DFT results

[r²SCAN] orthorhombic intermetallic Hf3Zn5 [Cmcm, orthorhombic]: mean atomic volume = 17 Å3/atom
[r2SCAN+rVV10] hexagonal palladium tantalum sulfide PdTa3S6 [P6322, hexagonal], no spin: calculated bandgap = 0.0 eV
[r²SCAN] cubic intermetallic TiFe (110) surface [Pm-3m, cubic]: r2SCAN molecular adsorption energy of H2O = -0.79 eV
[HSE06] ilmenite cobalt(II) titanate: mean atomic volume = 10 Å3/atom [experimental value: volume = 10.31 Å³/atom (diffraction)]
[r2SCAN0] cubic hafnium ruthenium oxide Hf7RuO16 [Fm-3m, cubic]: calculated bandgap = 4.8 eV
[r²SCAN] tetragonal intermetallic Sc2Mg2Hf [I4/mmm, tetragonal]: net magnetic moment μ = 0.0 Bohr magnetons per atom
[r²SCAN] orthorhombic intermetallic Sc6Rh2Al [Immm, orthorhombic], neutral vacancy on the Sc sublattice: vacancy-induced change in total magnetic moment = 0.00 μ_B
[r²SCAN] sillenite Bi12AlO20 (301) surface (remark: perhaps lowered by a distortion): specific surface energy = 0.4 J/m^2
[r²SCAN] rhombohedral titanium aluminum carbide Ti2Al4C5 [R-3m, rhombohedral]: net magnetic moment μ = 0.0 Bohr magnetons per atom
[r²SCAN] monoclinic zirconium molybdenum oxide ZrMoO4 [P2/c, monoclinic], neutral vacancy on the O sublattice, O-rich: formation energy = 5.6 eV
[r²SCAN] triclinic Sc23ReSe24S24 [P1, triclinic] (remark: the magnetic order is undecided): net magnetic moment μ = 0.0 Bohr magnetons per atom
[HSE06] orthorhombic Ba16Cu32O31S [Imm2, orthorhombic]: heat of formation = -1.4 eV per atom
[r2SCAN+rVV10] monoclinic silver tin telluride Ag3Sn2Te4 (100) surface [C2/c, monoclinic]: electron work function = 5.0 eV
[HSEsol] monoclinic Ag32Zr8Se31S [Cm, monoclinic]: calculated bandgap = 1.8 eV
[r²SCAN] tetragonal calcium zinc oxide CaZnO2 [P4/mmm, tetragonal]: ρ_calc = 4.84 g/cc, decomposition energy (negative if stable) = 163 meV atom⁻¹, cohesive energy = 4.56 eV per atom
[r2SCAN+rVV10] titanium nitride (100) surface: electron work function = 2.8 eV [experimental value: TiN (Fm-3m): work function = 4.7 eV]
[r²SCAN] monoclinic strontium erbium tantalum oxide Sr2ErTaO6 [P21/c, monoclinic] (remark: 4f moments left out): net magnetic moment μ = 0.0 Bohr magnetons per atom
[r2SCAN+rVV10] monoclinic SbAsTe3 (401) surface [C2/m, monoclinic]: specific surface energy = 0.2 J/m^2
[r2SCAN+rVV10] tetragonal mercury cadmium telluride HgCdTe2 [P-4m2, tetragonal], H interstitial: effective volume of one added hydrogen atom = 25.3 Å³, difference in total cell magnetic moment (with minus without one interstitial H atom) = 0.00 μ_B
[r²SCAN] Y2MgO [R-3m], (10-11) surface: specific surface energy = 0.9 J/m^2
[r2SCAN+rVV10] AgMg2InSe4 [Pmn21], (110) surface: IP = 6.0 eV
[evGW0 from r2SCAN] rhombohedral sodium hexachlorohafnate [R-3, rhombohedral]: evGW0 direct band gap = 7.78 eV
[r2SCAN+rVV10] ThGeTe [I4/mmm]: mean atomic volume = 27 Å3/atom
[PBEsol] Sc2HfN3 [P-3m1]: ρ_calc = 7.66 g/cc, decomposition energy (negative if stable) = 12 meV atom⁻¹, density of states at the Fermi level = 0.17 per eV per atom
[r2SCAN+rVV10] monoclinic calcium selenite [P21/c, monoclinic]: ρ_calc = 4.00 g/cc, decomposition energy (negative if stable) = -88 meV atom⁻¹, cohesive energy = 4.77 eV per atom
[r²SCAN] orthorhombic ruthenium germanide Ru2Ge [Pnma, orthorhombic]: G-modulus = 99 GPa, Young's modulus = 263 GPa
[HSE06+D3] Y-cesium tin iodide: calculated smallest valence-to-conduction band separation at the same k-point = 2.71 eV, calculated SOC-corrected band gap = 2.47 eV, ρ_calc = 5.04 g/cc, decomposition energy (negative if stable) = -19 meV atom⁻¹
[HSE06, as a correction to r2SCAN+rVV10] cubic calcium orthogermanate (100) surface [Fd-3m, cubic], atoms: as cut: ionisation potential at the HSE06 level = 6.77 eV, HSE06 electron affinity = 2.57 eV
[LDA] monoclinic lanthanum iridium silicide La2Ir2Si (31-1) surface [C2/c, monoclinic]: electron work function = 3.5 eV
[r²SCAN] tetragonal bismuth copper oxytelluride (102) surface [P4/nmm, tetragonal]: specific surface energy = 0.3 J/m^2
[r²SCAN] B20 manganese monosilicide: bulk modulus K = 189 GPa [experimental value: bulk modulus = 167 GPa (X-ray diffraction in a diamond anvil cell)]
[r2SCANh] orthorhombic intermetallic ScPtAl [Pnma, orthorhombic]: average energy of a set of vacancies = 2.05 eV